DFT results

| Formula | Symmetry | Case | Theory | Remark | Result | expt. |
|---|---|---|---|---|---|---|
| MgLu2TiO6 | P21/c | Fe substituting for Ti, 1 in 4 | GGA-PBEsol | - | M_tot per cell 2 μ_B; maximum spin magnetic moment on a single atom 1.645 μ_B | - |
| SrZrSe3 | Pnma | (010) surface, 5.9 Å film | r2SCAN+D3(BJ) | - | EA 4.3 eV | - |
| Ca3Pt8In | #160 | cadmium dopant on an indium site (CdIn), 1 out of 4 | r²SCAN | - | electronic DOS in a window of about ±0.4 eV centered on the Fermi energy 0.450 states/eV per atom | - |
| Sn2Ge3Si | Cm | - | HSE | - | volume 26 Å³ per atom | - |
| AlGe2Sb | #122 | - | GGA-PBEsol | - | volume 26 Å³ per atom | - |
| Li2CaBr4 | C2/m | - | PET-MAD-S 1.6+D3(BJ) (machine-learned potential) | - | volume 27 Å³ per atom | - |
| Ti2Ag(101) slab | #139 | film 8.4 angstroms in thickness | r²SCAN | - | electronic DOS in a window of about ±0.2 eV centered on the Fermi energy 1.023 states/eV per atom | - |
| Ba5Sr4(100) slab | #139 | film 7.2 angstroms in thickness | r²SCAN | - | electronic DOS in a window of about ±0.2 eV centered on the Fermi energy 1.576 states/eV per atom | - |
| Hf3Si2 | #127 | molybdenum dopant on a silicon site (MoSi), 1 out of 12 | r2SCAN+SOC | - | electronic DOS in a window of about ±0.4 eV centered on the Fermi energy 0.616 states/eV per atom | - |
| MgHf5N6 | C2/m | (010) surface, 9.5 Å film | GGA-PBEsol | - | surface energy per unit area 3.4 J/m² | - |
| Mn2CoAl3 | #123 | cadmium dopant on an aluminum site (CdAl) (12-fold site), 1 out of 12 | GGA-PBEsol | - | electronic DOS in a window of about ±0.4 eV centered on the Fermi energy 0.505 states/eV per atom; spin polarisation near the Fermi level -23.50 %; M_tot per cell 18.69 μ_B; maximum spin magnetic moment on a single atom 2.394 μ_B | - |
| CaLa4Au5 | P4/mmm | (110) surface, 10.4 Å film | HSE | - | calculated VBM–CBM gap 0.0 eV | - |
| orthorhombic copper germanium selenide | #44 | gold dopant on a germanium site (AuGe), 1 out of 5 | r2SCAN+SOC | doubtful: it includes the strain energy of another functional's geometry | ΔE_sub 0.9 eV | - |
| La2Zn3Ga4Sn | #21 | lutetium dopant on a lanthanum site (LuLa), 1 out of 6 | HSE | - | ΔE_sub 1.3 eV | - |
| dicalcium nitride | #166 | phosphorus dopant on a nitrogen site (PN), 1 out of 16 | r²SCAN | - | unit-cell edge length a 3.631 Å; lattice parameter c 19.37 Å; average distance from the dopant site to its 6 nearest neighbors 2.703 Å; volume change per atom 2.549 % | - |
| HfZrRuRh | F-43m | - | HSE | - | calculated VBM–CBM gap 0.0 eV | - |
| In7Te10 | R32 | Ti substituting for In (site 1 of 3), 1 in 14 | GGA-PBEsol | - | calculated occupied-unoccupied gap 0.000 eV | - |
| ordered In0.5Ga0.5Se0.5Te0.5 | #156 | 2D sheet, N = 2 layers | r2SCAN+D3(BJ) | doubtful | ionization potential 5.5 eV | - |
| V5Cr4Zn(110) slab | #123 | film 6.2 angstroms in thickness | HISS | doubtful: it includes the strain energy of another functional's geometry | surface energy per unit area 3.1 J/m² | - |
| Cu3Nb2O8 | #2 | - | r2SCAN+D3(BJ) | not the ground state | maximum spin magnetic moment on a single atom 0.681 μ_B | ordered moment = 0.69 μB (triclinic, polar helicoidal magnetic phase, powder, for Cu, 1.6 K) |
| Y2Rh3PdGa4 | C222 | - | GGA-PBEsol | - | electronic DOS in a window of about ±0.4 eV centered on the Fermi energy 0.571 states/eV per atom | - |
| gamma′-gallium selenide | #166 | - | r2SCAN+D3(BJ) | - | C44 9.45 GPa; VRH Poisson's ratio 0.241 | - |
| Mg5Zn2In | #69 | - | r²SCAN | - | unit-cell edge length a 10.02 Å; b-axis length 10.02 Å; lattice parameter c 13.18 Å | - |
| Ag14GaGe | #38 | - | r²SCAN | - | electronic DOS in a window of about ±0.4 eV centered on the Fermi energy 0.274 states/eV per atom | - |
| BiAlO3(001) slab | #54 | film 9.8 angstroms in thickness | GW (G0W0 from r2SCAN) | - | calculated lowest direct bandgap 3.891 eV | - |
| Sr2CuF8 | #12 | - | GGA-PBEsol | - | net magnetization 0.1 Bohr magnetons per atom | - |
| ScAuGa | #194 | neutral gallium on the scandium site (GaSc), 36-site supercell | r2SCAN+D3(BJ)-ATM | - | electronic DOS in a window of about ±0.4 eV centered on the Fermi energy 0.476 states/eV per atom | - |
| Hf2CuGa | Fm-3m | (110) surface, 4.6 Å film | HSE | doubtful: it includes the strain energy of another functional's geometry | surface energy per unit area 1.9 J/m² | - |
| GdGa2 | #191 | - | HSE | - | calculated VBM–CBM gap 0.0 eV | - |
| ordered Sn0.375Ge0.375Si0.25 | #160 | neutral tin-site vacancy (VSn) (next to 1 Ge and 3 Sn), supercell size: 32 atoms, reference: pure elements | r²SCAN | - | defect formation energy 0.5 eV | - |
| Zr5Ge4 | #193 | neutral hydrogen interstitial (H_{i}), 36-site supercell | r²SCAN | - | maximum change in position of a host atom 0.165 Å | - |
| calcium monophosphide | #189 | lead dopant on a phosphorus site (PbP) (site 1 of 2), 1 out of 18 | r2SCAN+rVV10 | doubtful | M_tot per cell 0.500 μ_B; maximum spin magnetic moment on a single atom 0.074 μ_B | - |